{"formula": "C15 Zn2Hf", "sg": "Fd-3m, #227", "xc": "DFT (PBE)", "volume per atom [Å^3/atom]": 16.5, "lab value": "volume 16.34 Å³/atom (diffraction)"}
{"formula": "cubic perovskite LaScO3", "sg": "Pm-3m, #221", "xc": "revPBE", "volume per atom [Å^3/atom]": 13.8, "lab value": "LaScO3 (Pnma): volume 13.31 Å³/atom (diffraction)"}
{"formula": "Sn2FeNbO6", "sg": "P4/mmm", "xc": "MACE-MPA-0 (machine-learned potential)", "volume per atom [Å^3/atom]": 13.2}
{"formula": "Mo2VWO8", "sg": "Pmmm, #47", "xc": "DFT (PBE)", "volume per atom [Å^3/atom]": 10.9}
{"formula": "VN", "sg": "P-62m", "xc": "PET-OMat-S (machine-learned potential)", "volume per atom [Å^3/atom]": 9.4, "lab value": "VN (Fm-3m): volume 8.77 Å³/atom (diffraction)"}
{"formula": "AlGaP2", "sg": "P3m1", "case": "-2% biaxial strain in the (0001) plane", "xc": "GFN1-xTB (tight binding)", "volume per atom [Å^3/atom]": 21.2}
{"formula": "Li2F", "sg": "P-3m1", "xc": "DFT-LDA", "volume per atom [Å^3/atom]": 11.3}
{"formula": "corundum (Al2O3)", "xc": "DFT (PBE)", "volume per atom [Å^3/atom]": 8.8, "lab value": "volume 8.50 Å³/atom (diffraction)"}
{"formula": "TaZrGe2", "sg": "Immm, #71", "xc": "DFT (PBE)", "volume per atom [Å^3/atom]": 18.2}
{"formula": "NiSi3P4", "sg": "I-42m, #121", "case": "at 2 GPa", "xc": "MACE-MPA-0 (machine-learned potential)", "volume per atom [Å^3/atom]": 17.0, "lab value": "NiSi3P4 (I-42m) at ambient pressure: volume 17.22 Å³/atom (diffraction)"}
{"formula": "KBiRu2O6", "sg": "Imm2", "case": "-1.5% uniaxial strain along [001]", "xc": "SevenNet-l3i5 (machine-learned potential)", "volume per atom [Å^3/atom]": 12.5}
{"formula": "Co3Fe", "sg": "Cmmm, #65", "case": "-2.4% biaxial strain in the (001) plane", "xc": "DFT-LDA", "remark": "doubtful", "volume per atom [Å^3/atom]": 9.4}
{"formula": "Cs4ZnCl6", "sg": "Im-3m", "xc": "DFT (PBEsol)", "volume per atom [Å^3/atom]": 40.1}
{"formula": "Zr2HfN3", "sg": "P21/m, #11", "xc": "PET-MAD-S 1.6 (machine-learned potential)", "volume per atom [Å^3/atom]": 12.0}
{"formula": "cubic TiPbO3", "sg": "Pm-3m, #221", "xc": "DFT (PBEsol)", "volume per atom [Å^3/atom]": 12.0, "lab value": "TiPbO3 (P4mm): volume 12.68 Å³/atom (298 K, diffraction)"}
{"formula": "NiPtGe3", "sg": "P3m1, #156", "xc": "SevenNet-0 (machine-learned potential)", "volume per atom [Å^3/atom]": 16.4}